Task: estimate the PBE result for hexagonal Ta2Nb3N5 (space group P-6m2, hexagonal) (remark: without LO-TO splitting).
Answer: ω_max(Γ) 599 cm-1

Q: What does r2SCAN give for Ga3P2As (space group Cc) (remark: doubtful: it includes the strain energy of another functional's geometry)?
A: The ΔE relative to the Cm configuration is -2.060 meV atom⁻¹.

Q: What does SevenNet-l3i5 (machine-learned potential) give for rhombohedral LiSbOTe (space group R3m, rhombohedral) (remark: without LO-TO splitting)?
A: The ω_max(Γ) is 308 cm-1.

Q: What does PBEsol give for Mo3VSe4Te4 (space group Cm) (remark: doubtful: it includes the strain energy of another functional's geometry)?
A: The E_f is -0.5 eV atom⁻¹.

Task: estimate the PBE+D3(BJ) result for trigonal In3GaSe4 (space group P3m1, trigonal) ((10-10) in-plane biaxial strain of +2%).
Answer: hole effective mass m_h* harmonically averaged over directions 0.129 m0, E_strained − E_unstrained 3.590 meV atom⁻¹ and ⟨σ_∥⟩ (tension positive) 0.983 GPa

Q: What does LDA give for Pb2ZrTiO6 (space group P4mm) (remark: without LO-TO splitting)?
A: The ω_max(Γ) is 794 cm-1.

Task: estimate the PET-OMat-S (machine-learned potential) result for trigonal CsKBr2 (space group P-3m1, trigonal) ((0001) in-plane biaxial strain of +1.5%) (remark: without LO-TO splitting).
Answer: ω_max(Γ) 113 cm-1

Q: What does WC give for tetragonal MnFePd2 (space group P4/mmm, tetragonal) (fixed MnFeNi2 cell)?
A: The density of electronic states g(E) within roughly 0.2 eV on either side of the Fermi level is 1.076 states/eV per atom, the avg. Fermi velocity v_F is 3.150 10⁵ m/s, the spin polarisation in the vicinity of the Fermi level is 36.74 % and the largest local spin magnetic moment μ_spin is 2.407 μ_B.

Q: What does PBEsol give for t-Te (ε = +1.6% along [11-20], all other strain components zero)?
A: The E_strained − E_unstrained is 0.922 meV atom⁻¹ and the uniaxial normal stress (compression negative) is 0.780 GPa.

Q: What does MACE-MPA-0 (machine-learned potential) give for monoclinic CoNiGeSi (space group Pm, monoclinic)?
A: The lowest optical phonon frequency at Γ (imaginary shown as negative) is 127.5 cm-1.

Q: What does PBE+D3(BJ) give for Zr2Br5Cl3 (space group P1) (+2.4% biaxial strain in the (010) plane)?
A: The E_strained − E_unstrained is 2.784 meV atom⁻¹ and the ⟨σ_∥⟩ (tension positive) is 0.640 GPa.

Q: What does LDA give for trigonal Zn2AsBr (space group P3m1, trigonal) ((11-20) in-plane biaxial strain of +3%)?
A: The E_strained − E_unstrained is 6.185 meV atom⁻¹ and the ⟨σ_∥⟩ (tension positive) is 1.573 GPa.

Q: What does HSE06@PBE give for W2S3Te (space group P-3m1)?
A: The theoretical lowest direct bandgap is 1.988 eV.

Task: estimate the PBE+rVV10L result for tetragonal Sr2PbTiO6 (space group P4mm, tetragonal).
Answer: E_f -2.4 eV atom⁻¹

Q: What does PBEsol give for cubic perovskite CsPbBr3 (+2% axial strain in the [110] direction)?
A: The atomic volume is 41 Å3/atom.
In the lab, unstrained CsPbBr3 (Pm-3m) shows a volume of 40.45 Å³/atom (diffraction).

Task: estimate the r2SCAN result for Ni6GeSi2 (space group P-62m) (remark: doubtful: it includes the strain energy of another functional's geometry).
Answer: E_f -0.4 eV atom⁻¹

Task: estimate the PBE result for tetragonal LiAg2Al (space group P4/mmm, tetragonal) ((001) in-plane biaxial strain of +0.5%).
Answer: lowest optical phonon frequency at Γ (imaginary shown as negative) 81.21 cm-1

Task: estimate the LDA result for monoclinic PtCu3Al6 (space group Pm, monoclinic) (+1% axial strain in the [001] direction).
Answer: density of electronic states g(E) within roughly 0.2 eV on either side of the Fermi level 0.272 states/eV per atom

Task: estimate the LDA result for KNO3 phase IV ((001) in-plane biaxial strain of +3%).
Answer: first-shell O bond distance (max.) 1.255 Å and out-of-plane strain normal to (001) -3.116 %

Task: estimate the LDA result for trigonal InScO3 (space group P3m1, trigonal).
Answer: conduction-band effective mass 0.36 m0

Task: estimate the LDA result for trigonal Nb2Ti3W3N8 (space group P3m1, trigonal) ((0001) in-plane biaxial strain of +3%).
Answer: density of electronic states g(E) within roughly 0.4 eV on either side of the Fermi level 0.370 states/eV per atom

Q: What does PET-OMat-S (machine-learned potential) give for TiPtAl2 (space group Fm-3m)?
A: The Hill shear modulus is 40.63 GPa, the Hill Young's modulus E_H is 110.9 GPa, the C11 is 177.0 GPa, the C12 is 117.0 GPa, the C44 is 49.74 GPa and the Poisson's ratio from the Hill-averaged bulk and shear moduli is 0.365.

Task: estimate the PW91 result for tetragonal BaMnSb2 (space group I4/mmm, tetragonal) (remark: not the ground state).
Answer: theoretical energy gap 0.0 eV

Task: estimate the r2SCAN result for an ultrathin sheet of PtSe2.
Answer: theoretical energy gap 1.6 eV

Task: estimate the GW (G₀W₀@PBE) result for W2SSeTe2 (space group P3m1) (+1.5% biaxial strain in the (0001) plane).
Answer: theoretical energy gap 0.7 eV

Task: estimate the optB86b-vdW result for CoMnCTe (space group Pmn21).
Answer: density of electronic states g(E) within roughly 0.2 eV on either side of the Fermi level 0.560 states/eV per atom, spin polarisation in the vicinity of the Fermi level -10.23 % and largest local spin magnetic moment μ_spin 2.261 μ_B

Task: estimate the LDA result for rhombohedral LaTi2BiO6 (space group R32, rhombohedral).
Answer: density of electronic states g(E) within roughly 0.2 eV on either side of the Fermi level 0.417 states/eV per atom

Q: What does revPBE give for rhombohedral AgCu3Ni2Sn2 (space group R3m, rhombohedral)?
A: The density of electronic states g(E) within roughly 0.2 eV on either side of the Fermi level is 0.397 states/eV per atom.

Q: What does PBE give for V2Rh3Ge (space group P63/mmc)?
A: The E_f is -0.2 eV atom⁻¹.

Q: What does LDA give for trigonal PbCdTe2 (space group P3m1, trigonal) (remark: doubtful)?
A: The hole effective mass m_h* harmonically averaged over directions is 0.425 m0.

Q: What does PBE give for trigonal Fe2Ni (space group P-3m1, trigonal)?
A: The atomic volume is 12 Å3/atom.

Q: What does WC give for an ultrathin sheet of Sn3S4Se2 (uniaxial strain ε_yy = +1.5%, y in-plane and ⊥ shortest lattice vector)?
A: The theoretical energy gap is 0.8 eV.